Calculations on In2GaP3 in C222_1 with MACE-MPA-0 (machine-learned potential) (remark: without LO-TO splitting) yield a top optical phonon of 336 cm⁻¹. With PET-OMat-S (machine-learned potential), we obtain for InBi in Pmmn an energy relative to the F-43m structure of -4.02 meV/atom. With GGA-PBEsol, we obtain for AlB2 in P6/mmm (-1.5% equibiaxial strain in (0001)) (remark: without LO-TO splitting) a top optical phonon of 1048 cm⁻¹. When unstrained AlB2 (hexagonal AlB2-type, P6/mmm) is measured, the highest zone-centre phonon is 980 cm⁻¹ (Raman scattering). Calculations on ZrSiC2 in P3m1 with LDA (remark: doubtful: it includes the strain energy of another functional's geometry) yield an energy of formation of -0.02 eV per atom. Calculations on ordered WS0.5Se1.5 in P3m1 (-1% axial strain in the [1-100] direction) with HSE06@PBE yield a calculated band gap of 1.23 eV. With GGA-PBE, we obtain for cubic HfO2 a calculated band gap of 3.92 eV. Experimentally, HfO2 (phase not stated) has a band gap of 6.0 eV (gate dielectric). Calculations on ordered MoS0.25Se1.75 in Pm with r2SCAN+D3(BJ) yield a hole mass (harmonic mean over directions) of 0.900 m_e. With GGA-PBEsol, we obtain for PtAg3 in P2/m a density of states within about 0.2 eV of the Fermi level of 0.351 states/eV per atom and a mean Fermi velocity of 7.924 10⁵ m/s. With LDA, we obtain for YInSiGeO7 in P1 a calculated band gap of 2.97 eV. With PET-OMAD-S (machine-learned potential), we obtain for B2 PtAl in Pm-3m an elastic constant C11 of 167.7 GPa, an elastic constant C12 of 193.5 GPa and an elastic constant C44 of 82.84 GPa. Calculations on PtNi3Si4 in Pm with GGA-PBE yield a density of states within about 0.2 eV of the Fermi level of 0.302 states/eV per atom. With LAK, we obtain for IrCuAl2 in Cmmm (remark: doubtful: it includes the strain energy of another functional's geometry) an energy of formation of -0.44 eV per atom. With GGA-PBEsol, we obtain for LiInOTe in Pmm2 (-2.25% biaxial strain in the (001) plane) a density of states within about 0.2 eV of the Fermi level of 0.279 states/eV per atom, a mean Fermi velocity of 4.817 10⁵ m/s and a mean in-plane stress, positive in tension of -0.806 GPa. Calculations on Cu2Cd in P63/mmc (+2% uniaxial strain along [11-20]) with GGA-PBE yield a density of states within about 0.4 eV of the Fermi level of 0.347 states/eV per atom. Calculations on Pt2Al3 in P-3m1 with rVV10 yield a volume of 16.6 Å³ per atom. With GGA-PBEsol, we obtain for Pb2ZrSnO6 in P4mm (-0.5% biaxial strain in the (110) plane) a mean electron mass of 0.36 electron masses. With GGA-PBEsol, we obtain for a 2D slab of ordered InSe0.5S0.5 (remark: doubtful) an ionization potential of 6.31 eV. With GGA-PBEsol, we obtain for half-Heusler TiCoSb in F-43m (-1.2% axial strain in the [110] direction) a calculated smallest direct gap of 1.768 eV. With MACE-MPA-0+D3(BJ) (machine-learned potential), we obtain for Y3Sc4N7 in R-3m (14% unlike-species pairs, R-3m ordering) a volume of 12.6 Å³ per atom. With GGA-PBEsol, we obtain for HfSn3O8 in P2/m (-1.2% equibiaxial strain in (001)) a mean electron mass of 0.26 electron masses. Calculations on beta-MoSi2 with GGA-PBE yield a volume of 13.6 Å³ per atom. Measurements on MoSi2 (I4/mmm) find a volume of 13.42 Å³/atom (diffraction). With GGA-PBEsol, we obtain for BaPbTi2O6 in Pmm2 a density of 7.127 g/cm³, a mean distance to the nearest neighbour of 2.030 Å, a lattice constant a of 3.922 Å, a lattice constant b of 5.621 Å, a lattice constant c of 5.667 Å and a mean distance from the Ti site to its 6 nearest neighbours of 1.991 Å. Calculations on ordered Mg0.5Cd0.5Te in P3m1 with HSE06@PBE yield a calculated smallest direct gap of 1.933 eV. Calculations on Na in Im-3m with LDA yield a volume of 33.3 Å³ per atom. In experiments on it, the volume is 39.49 Å³/atom (293 K, diffraction). Calculations on PtNi3 in Pmmm (+1.6% uniaxial strain along [010]) with GGA-PBEsol yield a density of states within about 0.2 eV of the Fermi level of 1.564 states/eV per atom, a spin polarisation near the Fermi level of -71.77 %, a largest spin moment on one atom of 0.730 μB, an energy relative to the unstrained cell of 1.330 meV/atom and a uniaxial stress, positive in tension of 2.641 GPa. With MACE-MPA-0 (machine-learned potential), we obtain for a 2D slab of CrI3 (under an in-plane biaxial strain of +3%) an energy relative to the unstrained cell of 8.986 meV/atom and a mean in-plane stress, positive in tension of 0.834 N/m. Calculations on Ti2Al3C4 in P6_3/mmc (at the lattice parameters of Zr2Al3C4) with r²SCAN yield a mean distance to the nearest neighbour of 2.105 Å and a mean distance from the Ti site to its 6 nearest neighbours of 2.358 Å. Calculations on ScAlN2 in P3m1 with revPBE yield a volume of 12.8 Å³ per atom. Calculations on ordered ZnSe0.5Te0.5 in R3m with AM05 yield a volume of 26.1 Å³ per atom. Calculations on wurtzite CdSe in P6_3mc with r2SCAN+D3(BJ) yield an elastic constant C33 of 83.59 GPa, an elastic constant C44 of 12.38 GPa, a Poisson's ratio (Hill average) of 0.377, a longitudinal speed of sound in a polycrystal of 3.607 km/s, a transverse speed of sound in a polycrystal of 1.601 km/s and an elastic Debye temperature of 176.3 K. As measured, it has a C33 of 83.6 GPa (hexagonal, single crystal, constant electric field), a C44 of 13.17 GPa (single crystal, 298 K), a Poisson's ratio of 0.37, a longitudinal speed of sound of 3.63 km/s, a transverse speed of sound of 1.54 km/s (single crystal, 300 K, piezoelectrically active shear mode) and a Debye temperature of 182 K. Calculations on ordered MgS0.5Se0.5 in P3m1 with GGA-PBEsol yield a mean electron mass of 0.22 electron masses. With MACE-MPA-0 (machine-learned potential), we obtain for HfTaNb2C4 in Cmmm a bulk modulus of 332 GPa.